First-principles data

We ran rVV10 on a two-dimensional (2D) nanosheet of GaS (R-3m) (3-layer stack) and found that its ionization energy is 5.9 eV. When GaS (P63/mmc) is measured, the ionisation energy is 6.5 eV. When the (001) surface of theta-Al2O3 (C2/m) (16.4 Å film) is calculated with PBE, the ionization energy is 6.6 eV. When a (110)-oriented α-SnS surface (Pnma) (t_film = 9.5 Å) is calculated with HSEsol, the ionization energy is 5.6 eV. In the lab, SnS (Pnma) shows an ionisation energy of 4.71 eV (single crystal, 300 K, XPS). When a (100)-oriented In2AlSb3 surface (I-4m2) (t_film = 9.1 Å) is calculated with HSE06@PBE, the ionization energy is 4.9 eV. We ran LAK on a (11-20)-oriented delafossite AgInO2 surface (t_film = 6.6 Å) and found that its ionization energy is 5.3 eV. We ran PBE+D3(BJ) on a two-dimensional (2D) nanosheet of SnPtS4 (P2/m) (2-layer stack) and found that its ionization energy is 6.1 eV. When a (100) slab of argutite (GeO2) (t_film = 4.4 Å) is calculated with PBE, the ionization energy is 8.5 eV. When a two-dimensional (2D) nanosheet of MoSeS (C2/m) (2-layer stack) is calculated with HSE06@PBE, the ionization energy is 5.4 eV. When a (100) slab of rutile (TiO2) (t_film = 9.2 Å) is calculated with PBE, the ionization energy is 7.7 eV. Experimentally, TiO2 (P42/mnm) has an ionisation energy of 8 eV ((110) face). We ran HSE06@PBE on a (110)-oriented cubic AlN surface (F-43m) (t_film = 10.8 Å) and found that its ionization energy is 6.5 eV. Measurements on AlN (P63mc) find an ionisation energy of 9.5 eV (air-exposed epitaxial film, unchanged after sputter and anneal, synchrotron ARUPS). We ran r2SCAN on a (010)-oriented HfSnO4 surface (P21/c) (t_film = 9.6 Å) and found that its ionization energy is 8.2 eV. When a (11-20)-oriented ordered In0.5Ga0.5P0.5As0.5 surface (R3m) (t_film = 8.1 Å) is calculated with HSE06, the ionization energy is 5.5 eV. When the (100) surface of In5P3Sb2 (Imm2) (4.3 Å film) is calculated with PBEsol, the ionization energy is 5.2 eV. We ran rev-vdW-DF2 on a sheet of Cr2O5 (Pmmn) (1 layer) (remark: doubtful) and found that its ionization energy is 6.8 eV. When a (100)-oriented tetragonal SrHfO3 surface (I4/mcm) (t_film = 8.6 Å) is calculated with vdW-DF-C09, the ionization energy is 5.8 eV. We ran PBE on the (100) surface of Si3CGe2 (I-4m2) (3.6 Å film) and found that its ionization energy is 4.4 eV.